{"formula": "Ni3WO6", "sg": "R3", "xc": "r2SCAN+U", "average volume per atom [Å^3/atom]": 10.3}
{"formula": "FeRhO3", "sg": "R-3", "xc": "r2SCAN+U", "average volume per atom [Å^3/atom]": 10.4}
{"formula": "BiInO3", "sg": "Pna21", "xc": "DFT (r2SCAN)", "average volume per atom [Å^3/atom]": 14.2, "experiment": "volume 13.99 Å³/atom (diffraction)"}
{"formula": "MgTi2N3", "sg": "Immm", "xc": "DFT (PBEsol)", "average volume per atom [Å^3/atom]": 9.4}
{"formula": "NaBiSe2", "sg": "I41/amd", "xc": "r2SCAN+rVV10", "average volume per atom [Å^3/atom]": 25.9}
{"formula": "ZnPt3O7", "sg": "R-3", "xc": "DFT (r2SCAN)", "average volume per atom [Å^3/atom]": 12.0}
{"formula": "MgTe", "sg": "Fm-3m", "xc": "hybrid DFT (HSE06)", "average volume per atom [Å^3/atom]": 26.1, "experiment": "MgTe (P63mc): volume 32.42 Å³/atom (diffraction)"}
{"formula": "LiTa2Co2CuAl2", "sg": "R3m", "xc": "DFT (r2SCAN)", "average volume per atom [Å^3/atom]": 13.1}
{"formula": "ordered In0.25Ga0.75N", "sg": "Pmn21", "xc": "DFT (r2SCAN)", "average volume per atom [Å^3/atom]": 12.3}
{"formula": "HfZr5N5", "sg": "C2/m", "xc": "DFT (r2SCAN)", "average volume per atom [Å^3/atom]": 13.1}
{"formula": "Ga4Al2Sb5As", "sg": "P3m1", "xc": "r2SCAN+rVV10", "average volume per atom [Å^3/atom]": 27.6}
{"formula": "SrPt2O4", "sg": "P42/mmc", "xc": "DFT (r2SCAN)", "average volume per atom [Å^3/atom]": 14.9}
{"formula": "Sc2Au3Sb3", "sg": "Imm2", "xc": "HSEsol", "average volume per atom [Å^3/atom]": 24.0}
{"formula": "CoFeSe2", "sg": "P-4m2", "xc": "HSEsol", "average volume per atom [Å^3/atom]": 22.2}
{"formula": "Li2BeGeS4", "sg": "I-42m", "xc": "DFT (r2SCAN)", "average volume per atom [Å^3/atom]": 18.1}
{"formula": "Sc2Ru3In", "sg": "P-3m1", "xc": "DFT (r2SCAN)", "average volume per atom [Å^3/atom]": 16.3}
{"formula": "Mg2HfB6", "sg": "Cmmm", "xc": "DFT (r2SCAN)", "average volume per atom [Å^3/atom]": 9.6}
{"formula": "MgCo6Ge6", "sg": "P-62m", "xc": "DFT (r2SCAN)", "average volume per atom [Å^3/atom]": 12.8, "experiment": "MgCo6Ge6 (P6/mmm): volume 13.27 Å³/atom (diffraction)"}
{"formula": "VCoAs", "sg": "F-43m", "xc": "DFT (r2SCAN)", "average volume per atom [Å^3/atom]": 13.9}
{"formula": "CuPt2GaO6", "sg": "C2/m", "xc": "r2SCAN+U", "average volume per atom [Å^3/atom]": 13.8}
{"formula": "Cu2TiSe3", "sg": "C222", "xc": "r2SCAN+rVV10", "average volume per atom [Å^3/atom]": 21.5}
{"formula": "α-TeO2", "sg": "P41212", "xc": "HSE06+D3", "average volume per atom [Å^3/atom]": 14.3, "experiment": "volume 14.70 Å³/atom (diffraction)"}
{"formula": "GaGeSiP", "sg": "Cc", "xc": "r2SCAN+rVV10", "average volume per atom [Å^3/atom]": 20.5}
{"formula": "ZrAuTl", "sg": "F-43m", "xc": "DFT (r2SCAN)", "average volume per atom [Å^3/atom]": 23.1}